Formula & Space group & System & experiment & Functional & Remark & Result \\
\hline
NbZrC & P-62m & - & - & PBEsol & - & density of states within about 0.2 eV of the Fermi energy 0.770 states/eV per atom \\
V2AlC MAX phase & P63/mmc & -1.5% biaxial strain in the (10-10) plane & - & HSE06 & - & density of states within about 0.2 eV of the Fermi energy 0.419 states/eV per atom; elastic strain energy 7.091 meV/atom; average of the two in-plane principal stresses (tension taken as positive) -6.576 GPa \\
RhMo7 & P4/mmm & - & - & WC & - & density of states within about 0.2 eV of the Fermi energy 1.065 states/eV per atom \\
Ni2Y2Te & P-6m2 & (0001) plane strained biaxially by +2%, remaining dimensions unchanged & - & HSE06 & - & density of states within about 0.2 eV of the Fermi energy 0.598 states/eV per atom; elastic strain energy 8.737 meV/atom; average of the two in-plane principal stresses (tension taken as positive) 3.355 GPa \\
Ti3S3Se2Te & P3m1 & - & - & optPBE-vdW & - & density of states within about 0.2 eV of the Fermi energy 0.352 states/eV per atom \\
Ag3Ga & P-6m2 & - & - & MS-PBEl & - & density of states within about 0.2 eV of the Fermi energy 0.215 states/eV per atom \\
ZnAg2Sc3 & P4/mmm & in the unit cell of Sc3Cu2Zn & - & AM05 & - & density of states within about 0.2 eV of the Fermi energy 0.836 states/eV per atom \\
ScMgLa2 & Pmm2 & - & - & PBEsol & - & density of states within about 0.2 eV of the Fermi energy 1.381 states/eV per atom; ⟨vF⟩ 2.175 10⁵ m/s; Hill shear modulus 18.85 GPa; VRH-averaged elastic modulus E 47.88 GPa; isotropically averaged Drude plasma energy 3.545 eV; product of resistivity and electron mean free path, averaged over directions 13.04 10⁻¹⁶ Ω m² \\
PbBeSb2 & I-42d & - & - & PBEsol & - & density of states within about 0.2 eV of the Fermi energy 0.149 states/eV per atom \\
L12 MnNi3 & Pm-3m & +1% uniaxial strain along [110] & unstrained MnNi3 (Pm-3m): ordered moment = 3.2 μB (for Mn, ordered alloy) & r2SCAN & - & density of states within about 0.2 eV of the Fermi energy 0.484 states/eV per atom; ⟨vF⟩ 4.659 10⁵ m/s; spin polarisation near the Fermi level -26.02 %; maximum local spin moment 3.628 Bohr magnetons; elastic strain energy 0.944 meV/atom; uniaxial stress σ (positive in tension) 2.604 GPa \\
WMoSi4 & P4/mmm & - & - & r²SCAN+SOC & - & density of states within about 0.2 eV of the Fermi energy 0.070 states/eV per atom \\
Ge2Si3C3 & P3m1 & - & - & AM05 & - & density of states within about 0.2 eV of the Fermi energy 0.250 states/eV per atom \\
Er2BiS2 & I4/mmm & - & - & HSE06 & - & density of states within about 0.2 eV of the Fermi energy 0.369 states/eV per atom; spin polarisation near the Fermi level -92.88 %; maximum local spin moment 3.006 Bohr magnetons \\
AlMgBa & I4/mmm & +2% strain applied along the [110] axis & - & r²SCAN+SOC & - & density of states within about 0.2 eV of the Fermi energy 0.655 states/eV per atom; elastic strain energy 1.927 meV/atom; uniaxial stress σ (positive in tension) 0.916 GPa \\
Al4TiSc & F-43m & in the unit cell of ScHfAl4 & - & r2SCAN & - & density of states within about 0.2 eV of the Fermi energy 0.470 states/eV per atom \\
Ga2Fe4VTa & I4/mmm & - & - & PBEsol & - & density of states within about 0.2 eV of the Fermi energy 0.266 states/eV per atom; Hill shear modulus 121.9 GPa; VRH-averaged elastic modulus E 312.6 GPa; elastic stiffness coefficient c11 405.7 GPa; elastic stiffness coefficient c12 128.1 GPa; elastic stiffness coefficient c13 179.5 GPa \\
FeAsSiO & P4mm & - & - & LDA & not the ground state & density of states within about 0.2 eV of the Fermi energy 1.001 states/eV per atom; maximum local spin moment 3.243 Bohr magnetons \\
NbV6 & R-3 & - & - & PBEsol & - & density of states within about 0.2 eV of the Fermi energy 1.573 states/eV per atom; Hill shear modulus 40.29 GPa; VRH-averaged elastic modulus E 112.9 GPa; elastic stiffness coefficient c11 242.3 GPa; elastic stiffness coefficient c12 163.5 GPa; elastic stiffness coefficient c13 165.8 GPa \\
Ir3Ru3MoTi & P4mm & - & - & rVV10 & - & density of states within about 0.2 eV of the Fermi energy 0.884 states/eV per atom \\
AuAg & P4/nmm & - & - & r²SCAN+D4 & - & density of states within about 0.2 eV of the Fermi energy 0.282 states/eV per atom; ⟨vF⟩ 11.86 10⁵ m/s \\
AuCo3Ca2 & R-3m & -2% biaxial strain parallel to (10-10) & - & LDA & - & density of states within about 0.2 eV of the Fermi energy 0.899 states/eV per atom; spin polarisation near the Fermi level -56.14 %; maximum local spin moment 1.327 Bohr magnetons \\
TiPTe & Immm & on the lattice of TiPSe & - & MS0 & - & density of states within about 0.2 eV of the Fermi energy 0.097 states/eV per atom \\
Sn5C3Si2 & Cm & - & - & TASK & - & density of states within about 0.2 eV of the Fermi energy 0.089 states/eV per atom \\
HfBe & Cmcm & - & - & PBEsol+SOC & - & density of states within about 0.2 eV of the Fermi energy 1.205 states/eV per atom; ⟨vF⟩ 2.685 10⁵ m/s \\
PtIrGe & F-43m & - & - & PBEsol & - & density of states within about 0.2 eV of the Fermi energy 0.312 states/eV per atom; ⟨vF⟩ 9.899 10⁵ m/s; Hill shear modulus 78.16 GPa; VRH-averaged elastic modulus E 211.1 GPa; elastic stiffness coefficient c11 382.0 GPa; elastic stiffness coefficient c12 161.1 GPa \\
Al2Hf3B4 & R32 & - & - & BEEF-vdW & - & density of states within about 0.2 eV of the Fermi energy 0.138 states/eV per atom \\
Co4N & Pm-3m & -1.5% biaxial strain in the (111) plane & Co4N (Pm-3m): ordered moment = 1.75 μB (film, for Co, 17 K, polarised neutron reflectivity at 0.5 T) & AM05 & - & density of states within about 0.2 eV of the Fermi energy 1.343 states/eV per atom; spin polarisation near the Fermi level -76.09 %; maximum local spin moment 1.886 Bohr magnetons; elastic strain energy 5.375 meV/atom; average of the two in-plane principal stresses (tension taken as positive) -5.853 GPa \\
VTiN & P4/mmm & - & - & PBEsol & - & density of states within about 0.2 eV of the Fermi energy 0.778 states/eV per atom; ⟨vF⟩ 2.821 10⁵ m/s; Hill shear modulus 86.69 GPa; VRH-averaged elastic modulus E 232.7 GPa; elastic stiffness coefficient c11 344.9 GPa; elastic stiffness coefficient c12 158.9 GPa \\
Al3Mo2 & P4/m & - & - & LDA & - & density of states within about 0.2 eV of the Fermi energy 0.588 states/eV per atom \\
Mg2Ru3In & Cmmm & - & - & r2SCAN & - & density of states within about 0.2 eV of the Fermi energy 1.326 states/eV per atom \\
IrB4 & R-3m & - & - & HSE06 & - & density of states within about 0.2 eV of the Fermi energy 0.235 states/eV per atom \\
Pd5FeV2 & I4/mmm & in the unit cell of Co2FePd5 & - & PBEsol & - & density of states within about 0.2 eV of the Fermi energy 1.016 states/eV per atom; spin polarisation near the Fermi level -19.80 %; maximum local spin moment 3.196 Bohr magnetons \\